Simulation summary

According to r2SCAN0, monoclinic Cu2SiS3 (Cc) (pressurized to 10 GPa) has a theoretical minimum vertical band gap of 3.641 eV. Experimentally, Cu2SiS3 (Cc) at ambient pressure has a band gap of 2.56 eV (powder). At the rev-vdW-DF2 level, trigonal Ga4Al4Se7S (P3m1) (pressurized to 4.5 GPa) shows a theoretical VBM–CBM gap of 0.73 eV. According to DFT-r2SCAN, Gd2MoO6 (I-42m) (at 4 GPa) has a total magnetic moment per atom of 1.56 μB per atom. At the DFT-PBEsol level, triclinic Na2Ba2UO2S4 (P-1) (uniaxial strain ∥ [001]: +1.2%) shows a mean atomic volume of 22.8 Å³/atom. As measured, unstrained Na2Ba2UO2S4 (P-1) has a volume of 22.92 Å³/atom (100 K, diffraction). At the HSE12 level, tetragonal BaCuZnGe2 (I-4m2) shows a bulk modulus B of 64 GPa. At the DFT-r2SCAN level, orthorhombic MnPb4 (Fmmm) (under biaxial strain of +2% in the (001) plane, other dimensions fixed) (remark: not the ground state) shows a maximum site-projected spin moment of 3.992 μB, a strain energy E_s of 6.805 meV/atom and an average in-plane stress (σ_xx + σ_yy)/2 (tensile > 0) of 1.898 GPa. According to evGW0@r2SCAN, tetragonal K2TeBrCl5 (I4mm) has a theoretical minimum vertical band gap of 4.509 eV. According to DFT-PBEsol, GdCuSTe (R-3m) (+0.5% uniaxial strain along [0001]) has a total magnetic moment per atom of 1.75 μB per atom. At the DFT-r2SCAN level, tetragonal YNi2Ge2 (P4/nmm) (using the YPt2Ge2 cell parameters) shows an average nearest-neighbour interatomic distance of 2.636 Å and a mean first-shell distance at the Ni site of 2.485 Å. According to DFT-r2SCAN, orthorhombic TiNbMo3Al3 (Pmm2) (shear strain of +1.5% between the [100] and [001] directions) has an electronic DOS in a window of about ±0.2 eV centered on the Fermi energy of 0.622 states/eV per atom, a strain energy E_s of 1.452 meV/atom and a τ of 1.965 GPa. According to SevenNet-l3i5+D3(BJ) (machine-learned potential), trigonal Cd3SiS2F6 (P-3m1) has a C11 of 67.08 GPa, a C12 of 49.85 GPa, a C13 of 1.42 GPa, a C33 of 33.46 GPa and a C44 of -6.90 GPa. According to WC, cubic SnFe3 (Pm-3m) has a total magnetic moment per atom of 1.61 μB per atom. In the lab, SnFe3 (P63/mmc) shows a net moment of 1.7 μB/atom (at 2 K, by SQUID magnetometry, on a single crystal).